Simulation summary

[DFT-HSE06] BaCd2O3 (Immm, no. 71): theoretical minimum direct band gap = 1.857 eV
[MACE-MPA-0 (machine-learned potential)] Pt5Zn (Cmmm, no. 65): average volume per atom = 15.3 Å³/atom
[r2SCAN50] HgZnSeS (Cc, no. 9): mixing energy relative to HgZnS2 and HgZnSe2 in the I-42d structure = 3.930 meV/atom
[Tersoff (force field)] GeSi5 (Imm2, no. 44), [010] axis strained uniaxially by -2.25%: average volume per atom = 20.2 Å³/atom
[MACE-MPA-0 (machine-learned potential)] Ni2AuCu3 (P4/mmm, no. 123): minimum optical phonon frequency ω_min at the Γ point (imaginary modes negative) = 90.81 1/cm
[PET-OMat-S (machine-learned potential)] Zr4Ni4AlGaSb2 (I-4, no. 82): average volume per atom = 18.3 Å³/atom
[DFT-r2SCAN] GeSi2 (Imma, no. 74), at p = 6 GPa: largest Ge–ligand distance in the first coordination shell = 2.387 Å, relative change in volume ΔV/V_0 = -5.741 %
[PET-MAD-S 1.6 (machine-learned potential)] Al4PAsSb2 (R3m, no. 160): Voigt–Reuss–Hill shear modulus = 33.87 GPa, VRH Young's modulus = 85.67 GPa, second-order elastic constant C11 = 108.2 GPa, second-order elastic constant C12 = 38.25 GPa, second-order elastic constant C13 = 32.00 GPa, second-order elastic constant C33 = 125.7 GPa
[DFT-PBEsol] In2AlN3 (P-3m1, no. 164): average volume per atom = 11.1 Å³/atom
[DFT-r2SCAN] carborundum (P3m1, no. 156): ΔE_f = -0.35 eV/atom [experimental value: SiC (3C, F-43m): formation enthalpy -62.7 kJ/mol, or -0.325 eV/atom (298 K)]
[MACE-MPA-0 (machine-learned potential)] Ca2CuO4 (I4/mmm, no. 139), same cell size and shape as Sr2CuO4: minimum optical phonon frequency ω_min at the Γ point (imaginary modes negative) = -49.21 1/cm
[SevenNet-l3i5 (machine-learned potential)] gadolinium scandium oxide (Pnma, no. 62), [100] axis strained uniaxially by +3%: minimum optical phonon frequency ω_min at the Γ point (imaginary modes negative) = 67.37 1/cm
[PET-OMAD-S (machine-learned potential)] Hf4PtPd (P4/mmm, no. 123), [001] axis strained uniaxially by -2.4%: minimum optical phonon frequency ω_min at the Γ point (imaginary modes negative) = 61.84 1/cm
[DFT-r2SCAN] Sc3YAl8 (P3m1, no. 156): N(E) within ~0.4 eV of E_F = 0.547 states/eV per atom
[PET-OMAD-S (machine-learned potential)] Cu3PS4 (I-42m): average volume per atom = 16.7 Å³/atom [experimental value: Cu3PS4 (Pmn21): volume 17.52 Å³/atom (diffraction)]
[PET-MAD-S 1.6 (machine-learned potential)] Ga3AlAs2Sb2 (P3m1, no. 156), biaxial ε_∥ = -2%, (11-20) plane (remark: without LO-TO splitting): maximum zone-center phonon frequency (no LO-TO splitting) = 381 1/cm
[DFT-r2SCAN] Li2SnO3 (Cmmm): minimum optical phonon frequency ω_min at the Γ point (imaginary modes negative) = 243.2 1/cm
[PET-OMAD-S (machine-learned potential)] SnSi7Ge2 (Cm, no. 8): average volume per atom = 21.7 Å³/atom
[DFT-PBEsol] In2Ga5As7 (I-4m2): second-order elastic constant C44 = 46.43 GPa, polycrystalline Poisson's ratio ν (Hill average) = 0.261, estimated Vickers hardness (empirical correlation) = 5.504 GPa, isotropic aggregate V_P = 4.564 km s⁻¹, polycrystalline transverse sound velocity = 2.595 km s⁻¹, Debye temperature derived from elastic moduli = 297.1 K
[DFT-PBEsol] PtNi3O6 (R3, no. 146) (remark: doubtful: the gap is so narrow that the bands may be crossed or inverted): theoretical electronic band gap = 0.11 eV
[DFT-PBEsol] Y3Sc2Al2N7 (I4/mmm): minimum optical phonon frequency ω_min at the Γ point (imaginary modes negative) = -261.0 1/cm
[AK13] BiSbV2O8 (P2, no. 3): electron band mass = 1.47 m_e
[rVV10] Sn2Ge2SeS2Te (Pm, no. 6): hole conductivity effective mass (directional harmonic mean) = 0.634 m_e, Voigt–Reuss–Hill shear modulus = 15.40 GPa, VRH Young's modulus = 38.96 GPa, ω_max(Γ) of the simulation cell = 268.3 1/cm, mixing energy relative to Sn2Ge2Se3Te and Sn2Ge2S3Te in the Pm structure = 1.537 meV/atom, polycrystalline Poisson's ratio ν (Hill average) = 0.265
[DFT-r2SCAN] SnPb3STeSe2 (Pmm2, no. 25), [100] axis strained by +2%, remaining dimensions unchanged: energy relative to the unstrained structure = 2.941 meV/atom, uniaxial normal stress (compression negative) = 1.551 GPa
[LC-ωPBE] Ca2MgCdO4 (Cmmm, no. 65): theoretical electronic band gap = 8.79 eV
[DFT-PBEsol] Zr2VN (Immm, no. 71) (remark: without LO-TO splitting): maximum zone-center phonon frequency (no LO-TO splitting) = 733 1/cm
[Tersoff (force field)] germanium (P4_2/mnm, no. 136): average volume per atom = 26.3 Å³/atom [experimental value: Ge (Fd-3m): volume 22.64 Å³/atom (298 K, diffraction)]
[DFT-r2SCAN] Tl2MgF4 (I4/mmm, no. 139): static dielectric constant ε_0 = 28.3
[HLE17] Mg3Ge2CN6 (C2/m, no. 12): electron band mass = 0.49 m_e
[DFT-HSE06] Cu4SnBi (F-43m, no. 216): bulk elastic modulus = 89 GPa
[DFT-PBEsol] KLa2F7 (Cmmm, no. 65): average volume per atom = 20.0 Å³/atom
[DFT (LDA)] ScNiGa (P6_3/mmc, no. 194) (remark: doubtful: it includes the strain energy of another functional's geometry): ΔE_f = -0.68 eV/atom